DFT results

Crystal & Space group & experimental value & Theory & Result \\
\hline
CsGeIBr2 & Cmcm, no. 63 & - & r²SCAN+rVV10 & conduction-band effective mass 0.13 mₑ \\
Sr3Ga2TiO8 & Pca21 & - & r2SCAN meta-GGA & theoretical electronic band gap 3.0 eV \\
Sn2As12P7 & P-3, no. 147 & - & r2SCAN meta-GGA & formation enthalpy 0.0 eV/atom \\
RaBa3N & Cmcm, no. 63 & - & r2SCAN meta-GGA & rms electron velocity at the Fermi level 2.28 10⁵ m/s \\
Ge3As2S3 & Pmn2_1, no. 31 & - & r²SCAN+rVV10 & density 4.43 g/cm^3; E_compound − E_competing phases 57 meV atom⁻¹; cohesive energy 3.65 eV/atom \\
LiTlC4O4 & I-4, no. 82 & - & r2SCAN meta-GGA & theoretical minimum direct band gap 2.57 eV \\
Nb3Sb & Pm-3n & - & r2SCAN meta-GGA & ħω_p (minimum over directions) 2.35 eV; ħω_p (largest principal component) 2.35 eV; rms electron velocity at the Fermi level 3.47 10⁵ m/s; resistivity scaling figure of merit ρ0 × λ 32.5 10⁻¹⁶ Ω m²; resistivity–mean free path product along the most favorable axis 32.5 10⁻¹⁶ Ω m²; product of bulk resistivity and mean free path along the least favourable axis 32.5 10⁻¹⁶ Ω m² \\
Nd3MgO & Pm-3m, no. 221 & - & PET-OMat, quasi-harmonic to first order, on a structure that the potential relaxed and DFT didn't & mean linear thermal expansivity at 300 K calculated with a machine-learned force field (MLFF) 12.3 ppm/°C; MLIP-predicted mean CLTE, 300 K to 1000 K 13.0 ppm/°C; thermodynamic Grüneisen parameter at 300 K computed with a machine-learned interatomic potential 1.38; (∂P/∂T)_V at 300 K from a machine-learned interatomic potential 2.12 MPa/K; axial thermal expansivity along a at T = 300 K using a machine-learned force field 12.3 ppm/°C; coefficient of thermal expansion in the b direction at 300 K calculated with a machine learning interatomic potential 12.3 ppm/°C \\
TlAlF4 & P4/mmm, no. 123 & - & the Bethe-Salpeter equation (on r²SCAN's bands) & Eb^BSE (lowest singlet exciton) 1.083 eV; energy offset ΔE of the lowest optically bright exciton from the lowest singlet state 0.000 meV; total oscillator strength f_tot of the first bright exciton 8.05 per nm³; first bright exciton's oscillator strength in its most strongly absorbed polarisation 12.1 per nm³; energy of the lowest singlet exciton relative to the lowest triplet 631.8 meV \\
CuTe2I & P2_1/c, no. 14 & - & r²SCAN+rVV10 & density 5.90 g/cm^3; E_compound − E_competing phases -24 meV atom⁻¹; cohesive energy 2.79 eV/atom \\
Rb3CuAg2P2 & C2/m & - & r2SCAN meta-GGA & formation enthalpy -0.4 eV/atom \\
half-Heusler YPdBi & - & band gap 0.1 eV (4.6 K, scanning tunnelling spectroscopy) & HSE06 hybrid DFT & theoretical electronic band gap 0.3 eV \\